{"formula": "TlCuHfS3", "sg": "Cmcm", "case": "Br substituting for S (3-fold site), 1 in 18", "xc": "r²SCAN", "remark": "doubtful", "calculated widest gap near the Fermi level [eV]": 1.054}
{"formula": "Ga₃NP₂", "sg": "I4̄m2, No. 119", "case": "neutral vacancy on the phosphorus sublattice, 30-atom cell", "xc": "HSE06", "calculated widest gap near the Fermi level [eV]": 0.876, "calculated gap between filled and empty levels [eV]": 0.000}
{"formula": "InGa3Se3S", "case": "Zn substituting for Ga (next to 1 In, 1 S and 2 Se) in a sheet, 1 in 12", "xc": "r²SCAN", "calculated widest gap near the Fermi level [eV]": 1.441, "calculated gap between filled and empty levels [eV]": 0.402}
{"formula": "monoclinic aluminium niobate", "case": "cadmium replacing niobium, 25% Cd", "xc": "HSE06", "remark": "doubtful", "calculated widest gap near the Fermi level [eV]": 2.391}
{"formula": "Ga₃Al₃N₅P", "sg": "Pm, No. 6", "case": "neutral vacancy on the gallium sublattice (site 2 of 3), 24-atom cell", "xc": "r²SCAN0", "remark": "doubtful", "calculated widest gap near the Fermi level [eV]": 1.394, "calculated gap between filled and empty levels [eV]": 1.394}
{"formula": "Cd4Zn4Se7Te", "sg": "P3m1", "case": "neutral Se vacancy (site 5 of 7), 48-atom cell", "xc": "HSE06", "calculated widest gap near the Fermi level [eV]": 0.276, "calculated gap between filled and empty levels [eV]": 0.276, "net spin moment of the cell [μB]": 0.003, "largest spin moment on one atom [μB]": 0.000}
{"formula": "chalcopyrite CuAlS2", "sg": "I-42d", "case": "P substituting for Al, 1 in 8", "xc": "HSE06", "calculated widest gap near the Fermi level [eV]": 1.910, "calculated gap between filled and empty levels [eV]": 1.910, "observed": "undoped CuAlS2 (chalcopyrite, I-42d): band gap 3.5 eV (298 K)"}
{"formula": "ZrGe₂O₆", "sg": "C2/c, No. 15", "xc": "r²SCAN+D3(BJ)", "calculated widest gap near the Fermi level [eV]": 4.866, "calculated gap between filled and empty levels [eV]": 4.866}
{"formula": "NaScBi₂O₆", "sg": "R3, No. 146", "xc": "HSE06", "calculated widest gap near the Fermi level [eV]": 2.177, "calculated gap between filled and empty levels [eV]": 1.810}
{"formula": "BaCo2P2O8", "sg": "R-3", "xc": "GAM", "remark": "doubtful: the cells may differ in a second way, such as a distortion that only some of them made, so their differences needn't come from the stated change", "calculated widest gap near the Fermi level [eV]": 0.688}
{"formula": "InAl5N4As2", "sg": "R3", "xc": "HSE06", "calculated widest gap near the Fermi level [eV]": 1.443, "calculated gap between filled and empty levels [eV]": 1.443}
{"formula": "In₃P₂As", "sg": "C2, No. 5", "xc": "HSE06", "calculated widest gap near the Fermi level [eV]": 1.001, "calculated gap between filled and empty levels [eV]": 1.001}
{"formula": "gamma-pearl ash", "case": "neutral vacancy on the oxygen sublattice (site 3 of 3), 24-atom cell", "xc": "HSE06", "calculated widest gap near the Fermi level [eV]": 4.064, "calculated gap between filled and empty levels [eV]": 4.064}
{"formula": "CsNiCl3-type caesium cadmium bromide", "case": "zinc replacing cadmium, 1 in 12", "xc": "r²SCAN", "calculated widest gap near the Fermi level [eV]": 3.615, "calculated gap between filled and empty levels [eV]": 3.615, "observed": "undoped CsCdBr3 (P63/mmc): optical gap 4.1 eV (experimental value quoted from earlier work)"}
{"formula": "KNa2PO3S", "sg": "Cm", "case": "neutral S-on-P antisite, 32-atom cell", "xc": "MS-B86bl", "remark": "doubtful", "calculated widest gap near the Fermi level [eV]": 1.794}
{"formula": "MgSnPAs", "sg": "I2₁2₁2₁, No. 24", "xc": "LAK", "calculated widest gap near the Fermi level [eV]": 1.767, "calculated gap between filled and empty levels [eV]": 1.767}
{"formula": "BaZrWN4", "sg": "P21/m", "xc": "DD-RSH-CAM", "calculated widest gap near the Fermi level [eV]": 3.305, "calculated gap between filled and empty levels [eV]": 3.305}
{"formula": "germanium(II) oxide (GeO)", "sg": "Pca2₁, No. 29", "case": "phosphorus replacing oxygen, 1 in 16", "xc": "HSE06", "calculated widest gap near the Fermi level [eV]": 1.120, "calculated gap between filled and empty levels [eV]": 0.833, "net spin moment of the cell [μB]": 1, "largest spin moment on one atom [μB]": 0.234}
{"formula": "K₂P₃", "sg": "Fddd, No. 70", "case": "strontium replacing potassium (8-fold site), 1 in 16", "xc": "HSE06", "calculated widest gap near the Fermi level [eV]": 1.200, "calculated gap between filled and empty levels [eV]": 0.000}
{"formula": "K₄BeAs₂", "sg": "R3̄m, No. 166", "case": "tellurium replacing arsenic, 1 in 8", "xc": "PBEsol", "calculated widest gap near the Fermi level [eV]": 0.692, "calculated gap between filled and empty levels [eV]": 0.000}
{"formula": "Y₂CBr₂", "sg": "R3̄m, No. 166", "xc": "HSE12", "calculated widest gap near the Fermi level [eV]": 1.853, "calculated gap between filled and empty levels [eV]": 1.853}
{"formula": "fergusonite lutetium orthotantalate", "sg": "C2/c, No. 15", "case": "calcium replacing tantalum, 1 in 4", "xc": "BEEF-vdW", "calculated widest gap near the Fermi level [eV]": 3.302, "calculated gap between filled and empty levels [eV]": 0.000}
{"formula": "InSiTe₃", "sg": "P3̄1m, No. 162", "case": "rhodium replacing indium, 1 in 6", "xc": "DSH", "calculated widest gap near the Fermi level [eV]": 1.240, "calculated gap between filled and empty levels [eV]": 1.240}
{"formula": "SiSb₄Te₇", "sg": "P3̄m1, No. 164", "xc": "LDA", "calculated widest gap near the Fermi level [eV]": 0.244, "calculated gap between filled and empty levels [eV]": 0.244}